DFT results

Crystal & Symmetry & System & Theory & Remark & E$_{f}$ [eV/atom] & experiment \\
\hline
Co$_{3}$Ga$_{2}$Sn$_{2}$ & Cm, No. 8 & - & SevenNet-l3i5 (machine-learned potential) & - & -0.2 & - \\
Ni$_{4}$MgSi & P$\bar{6}$m2, No. 187 & - & DFT (PBEsol) & - & -0.3 & - \\
Au2Cu2BiSb & I4mm & - & PET-OMat-S (machine-learned potential) & - & 0.0 & - \\
CuIn$_{3}$ & P6$_{3}$/mmc, No. 194 & - & r²SCAN+D3(BJ) & doubtful: it includes the strain energy of another functional's geometry & 0.2 & - \\
CrMnB8 & P2/m & - & DFT-LDA & doubtful: it includes the strain energy of another functional's geometry & -0.3 & - \\
WPI & P$\bar{6}$m2, No. 187 & - & rev-vdW-DF2 & - & 0.2 & - \\
SbRuFe2O6 & R3 & - & r2SCAN meta-GGA & doubtful: it includes the strain energy of another functional's geometry & -1.3 & - \\
SiO$_{2}$ & Fddd, No. 70 & - & r2SCAN meta-GGA & doubtful: it includes the strain energy of another functional's geometry & -3.0 & SiO2 (phase not stated): formation enthalpy -910.9 kJ/mol (298 K) \\
Pt$_{2}$Al$_{3}$ & P$\bar{3}$m1, No. 164 & - & AM05 & - & -1.0 & formation enthalpy -475 kJ/mol (quoted from the de Boer and Pretorius compilations) \\
ZrRuB & P-62m & - & DFT (PBE) & doubtful: it includes the strain energy of another functional's geometry & -0.7 & - \\
FeNiB & Amm2, No. 38 & - & DFT (PBE) & - & -0.3 & - \\
MgV$_{4}$O$_{8}$ & F$\bar{4}$3m, No. 216 & - & revPBE & doubtful: it includes the strain energy of another functional's geometry & -2.2 & - \\
HfTaN$_{2}$ & P$\bar{6}$m2, No. 187 & - & MACE-MPA-0 (machine-learned potential) & - & -1.5 & - \\
ordered TiSi$_{0.75}$Ge$_{0.25}$ & P2/m, No. 10 & - & r2SCAN meta-GGA & - & -0.5 & - \\
La$_{3}$YO$_{6}$ & Pm, No. 6 & - & SevenNet-l3i5 (machine-learned potential) & - & -3.4 & - \\
YI$_{3}$ & P$\bar{3}$1m, No. 162 & - & PBE+D3(BJ) & - & -1.8 & YI3 (R-3): formation enthalpy -147.7 kcal/mol, or -1.601 eV/atom (298 K) \\
Al$_{5}$BSb$_{6}$ & P3m1, No. 156 & - & DFT (PBEsol) & - & 0.1 & - \\
PtNi$_{3}$GeSi$_{3}$ & Pm, No. 6 & - & r2SCAN meta-GGA & doubtful: it includes the strain energy of another functional's geometry & -0.5 & - \\
HfMoC$_{2}$ & R$\bar{3}$m, No. 166 & - & SevenNet-l3i5 (machine-learned potential) & - & -0.5 & - \\
Ge$_{2}$P$_{2}$Te & - & ultrathin sheet & DFT (PBEsol) & - & 0.1 & - \\
NbMoN$_{2}$ & P3m1, No. 156 & - & DFT (PBEsol) & - & -0.6 & - \\
Ba$_{3}$CrNiO$_{6}$ & R$\bar{3}$c, No. 167 & - & PBE+U & - & -2.4 & - \\
AgTlTe2 & I-4m2 & - & r²SCAN+rVV10 & - & 0.0 & formation enthalpy -71.51 kJ/mol (298 K, EMF) \\
Sc$_{2}$O$_{2}$S & I4/mmm, No. 139 & - & DFT (PBE) & - & -2.9 & Sc2O2S (hexagonal, P63/mmc): formation enthalpy -1828 kJ/mol (298 K) \\